Computed values

Formula, Symmetry, System, Method, Remark, Result, measured
C8H6O4S2W, P-1, at 3 GPa, rev-vdW-DF2, -, theoretical bandgap 1.65 eV, -
Mg₂CdHgSe₄, I4̄2m, -, LDA, -, lowest q = 0 optical phonon frequency ν_opt (minus sign if imaginary) 33.31 cm⁻¹, -
Mn5Sn6, Immm, on the lattice of Mn5Ga6, HSE, doubtful: it relaxed to a cell whose proportions differ from the given one's by over 8%, mean density of states in a window of roughly ±0.4 eV centred on EF 0.457 states/eV per atom; spin polarization P close to the Fermi level -29.22 %; largest on-site spin moment 3.663 μB, -
8H-silicon carbide, -, +3.6% shear strain between [11-20] and [1-100], Tersoff (force field), -, energy difference ΔE with respect to the unstrained lattice 7.544 meV/atom; shear stress τ 6.471 GPa, -
ordered In₀.₇₅Ga₀.₂₅P, Amm2, +1.5% biaxial strain in the (001) plane, GGA-PBEsol, -, average volume per atom 24.3 Å^3/atom, -
Fe₂Pd₁₂ZnHg, I4/mmm, no spin, r²SCAN, -, mean density of states in a window of roughly ±0.4 eV centred on EF 1.354 states/eV per atom, -
Ni₂CuSn₄, R3̄m, -, r²SCAN+rVV10, -, heat of formation -0.15 eV atom⁻¹, -
GaAl₄BP₆, Cm, +2% uniaxial strain along [010], evGW0@r²SCAN, -, theoretical minimum direct band gap 2.043 eV, -
In₂B₄PSb₅, P3m1, -, PET-MAD-S 1.6 (machine-learned potential), -, average volume per atom 22.0 Å^3/atom, -
RaPtCl6, R-3m, "+1.5% biaxial strain in the (0001) plane, other dimensions held", HSE, -, theoretical minimum direct band gap 3.090 eV; 50th-percentile optical transition energy 8.927 eV; energy difference ΔE with respect to the unstrained lattice 0.410 meV/atom; average in-plane stress (tensile positive) 0.322 GPa, -
C₈H₆F₃NO, P1̄, at 3 GPa, HSE06+D3(BJ), -, average volume per atom 8.5 Å^3/atom, "C8H6F3NO (P-1) at ambient pressure: volume = 10.30 Å³/atom (150 K, diffraction)"
hexagonal chromium disilicide, -, +1.5% biaxial strain in the (0001) plane, HSE, -, theoretical minimum direct band gap 1.566 eV; energy difference ΔE with respect to the unstrained lattice 7.003 meV/atom; average in-plane stress (tensile positive) 6.579 GPa, unstrained CrSi2 (P6222): smallest direct gap = 0.67 eV (optical absorption)
Ba₂Cu₂AsSbF₂, P4mm, -, GGA-PBEsol, -, mean density of states in a window of roughly ±0.2 eV centred on EF 0.348 states/eV per atom, -
Sn₂ZrS₄Te₂, P3̄m1, at 8 GPa, r²SCAN+rVV10, -, mean density of states in a window of roughly ±0.2 eV centred on EF 0.285 states/eV per atom, -
TaRe₂Ga, P4/mmm, -, PET-OMat-S (machine-learned potential), -, lowest q = 0 optical phonon frequency ν_opt (minus sign if imaginary) 51.32 cm⁻¹, -
C₂₀H₁₈F₂N₂O₄, P1̄, at 0.5 GPa, HSE06+D3(BJ), doubtful: the cell isn't fully relaxed, average volume per atom 8.7 Å^3/atom, -
zirconium(IV) nitride (Zr₃N₄), Fd3̄m, -, HSE06@PBE, -, theoretical bandgap 1.79 eV, "Zr3N4 (cubic Th3P4 type, I-43d): band gap = 1.6 eV (direct; spectroscopy combined with theory, soft X-ray spectroscopy)"
Sc2Ti3N4, P-3m1, "+2% biaxial strain in the (0001) plane, other dimensions held", r²SCAN, -, theoretical bandgap 0.00 eV, -
ordered Hf₀.₅Zr₀.₅C, P6₃/mmc, -, r²SCAN, -, cell parameter a 3.306 angstrom; c 10.78 angstrom; crystallographic density Dx 9.563 g/cm3; average nearest-neighbor distance ⟨dNN⟩ 2.324 angstrom, -
Nb₆MoRu, Pmmm, -, PET-OMat-S (machine-learned potential), -, total energy with respect to the I4/mmm-ordered phase 2.787 meV/atom, -
PbHfSe3, Pm-3m, -, MS2, doubtful: the gap is so narrow that the bands may be inverted, hole conductivity effective mass (directional harmonic mean) 0.621 m0, -
InAl₂Sb₃, Imm2, -, r²SCAN, -, average volume per atom 31.3 Å^3/atom, -
NbIrSi, Imma, -, MACE-MPA-0 (machine-learned potential), -, average volume per atom 14.9 Å^3/atom, NbIrSi (Pnma): volume = 14.76 Å³/atom (diffraction)
Ga₆N₄PAs, P3m1, -, N12, -, average volume per atom 14.1 Å^3/atom, -